Calculated properties

iron oxide (Fe$_{4}$O$_{5}$) (space group #63) | HSE06+D3 (remark: D3 may have made this false) | atomic volume: 9.7 Å³ per atom; vs observed: volume = 9.94 Å³/atom (diffraction)
dimercury difluoride (space group #139) | DFT-PBE | atomic volume: 20.7 Å³ per atom; vs observed: volume = 18.25 Å³/atom (diffraction)
orpiment (diarsenic trisulfide) | PET-OMATPES (a learned potential that was trained on r²SCAN), at its own relaxed structure and not DFT's | atomic volume: 26.0 Å³ per atom; vs observed: volume = 23.38 Å³/atom (diffraction)
Ni-Sn compound Ni$_{3}$Sn$_{4}$ (space group #12) | DFT-PBE | atomic volume: 18.3 Å³ per atom; vs observed: volume = 17.86 Å³/atom (diffraction)
Tm$_{2}$CdS$_{4}$ thiospinel | DFT-PBE | atomic volume: 24.9 Å³ per atom
rocksalt potassium fluoride | DFT-PBE | atomic volume: 19.9 Å³ per atom; vs observed: volume = 19.11 Å³/atom (diffraction)
hexagonal lanthanum tribromide (space group #176) | BEEF-vdW | atomic volume: 32.7 Å³ per atom; vs observed: volume = 30.98 Å³/atom (diffraction)
Cu$_{2}$MnAl Heusler alloy (space group #225) | vdW-DF-cx | atomic volume: 12.6 Å³ per atom; vs observed: volume = 13.17 Å³/atom (diffraction)
ThS (space group Fm-3m) | r²SCAN+rVV10 | atomic volume: 23.2 Å³ per atom; vs observed: volume = 22.93 Å³/atom (diffraction)
C11b Hf$_{2}$Cu | DFT-PBEsol | atomic volume: 18.1 Å³ per atom; vs observed: volume = 18.64 Å³/atom (diffraction)
bismuth tellurium iodide (space group #156) | BLYP (remark: it relaxed far from the starting structure) | atomic volume: 70.0 Å³ per atom
Ca-Mg-Bi compound CaMg$_{2}$Bi$_{2}$ (space group #164) | B3LYP | atomic volume: 31.1 Å³ per atom; vs observed: volume = 29.76 Å³/atom (diffraction)
V-Au compound VAu$_{2}$ (space group #63) | vdW-DF-cx | atomic volume: 16.0 Å³ per atom; vs observed: volume = 15.93 Å³/atom (diffraction)
Pb$_{3}$Bi(PO$_{4}$)$_{3}$ (space group #9) | MS2 | atomic volume: 14.7 Å³ per atom
BaHgS2 (space group Pmc21) | hybrid DFT (HSE06) | atomic volume: 28.5 Å³ per atom; vs observed: volume = 27.86 Å³/atom (296 K, diffraction)
B2 TiOs (space group Pm-3m) | PET-OMATPES (a learned potential that was trained on r²SCAN), at its own relaxed structure and not DFT's | atomic volume: 14.7 Å³ per atom; vs observed: volume = 14.61 Å³/atom (diffraction)
La3CuGeSe7 (space group P63) | optB86b-vdW | atomic volume: 25.4 Å³ per atom; vs observed: volume = 25.46 Å³/atom (diffraction)
chalcopyrite copper aluminium disulphide | r²SCAN-L | atomic volume: 18.4 Å³ per atom; vs observed: volume = 18.57 Å³/atom (diffraction)
iridium(IV) selenide (space group #62) | SCAN | atomic volume: 19.5 Å³ per atom; vs observed: volume = 19.35 Å³/atom (diffraction)
yttrium manganate (space group #185) | DFT (r2SCAN) | atomic volume: 12.3 Å³ per atom; vs observed: volume = 12.49 Å³/atom (diffraction)
defect chalcopyrite HgGa2Se4 (space group I-4) | hybrid DFT (HSE06) | atomic volume: 26.4 Å³ per atom
NiSO4·H2O (space group C2/c) | optB88-vdW | atomic volume: 9.5 Å³ per atom; vs observed: volume = 9.52 Å³/atom (273 K, diffraction)
barium holmium zinc oxide (BaHo$_{2}$ZnO$_{5}$) (space group #62) | r²SCANh | atomic volume: 13.5 Å³ per atom; vs observed: volume = 13.85 Å³/atom (diffraction)
LiSrAlF6 (space group P-31c) | HSE06+D3 | atomic volume: 12.5 Å³ per atom
witherite (barium carbonate) (space group #62) | HSE06+D3 | atomic volume: 14.8 Å³ per atom; vs observed: volume = 15.19 Å³/atom (diffraction)
AgBiP$_{2}$S$_{6}$ (space group #2) | PBE+D3 | atomic volume: 21.3 Å³ per atom; vs observed: volume = 21.67 Å³/atom (293 K, diffraction)
(NH$_{4}$)$_{6}$Sb$_{4}$(SO$_{4}$)$_{3}$F$_{12}$ (space group #143) | BLYP (remark: it relaxed far from the starting structure) | atomic volume: 11.9 Å³ per atom
magnetite (ferrosoferric oxide) (space group #227) | HSE06+D3 (remark: D3 may have made this false) | atomic volume: 10.5 Å³ per atom; vs observed: volume = 10.53 Å³/atom (8 K, diffraction)
Ba$_{2}$B$_{10}$O$_{17}$ (space group #2) | revPBE+D3 | atomic volume: 11.0 Å³ per atom; vs observed: volume = 10.64 Å³/atom (296 K, diffraction)
RhSi (space group P21/c) | PBE0 | atomic volume: 12.9 Å³ per atom; vs observed: volume = 13.04 Å³/atom (diffraction)
α-tricadmium diphosphide (space group #137) | rVV10 | atomic volume: 24.8 Å³ per atom; vs observed: Cd3P2 (Pn-3m): volume = 22.25 Å³/atom (diffraction)
beta-cadmium tellurite (space group #62) | revPBE+D3 | atomic volume: 15.0 Å³ per atom; vs observed: volume = 14.95 Å³/atom (293 K, diffraction)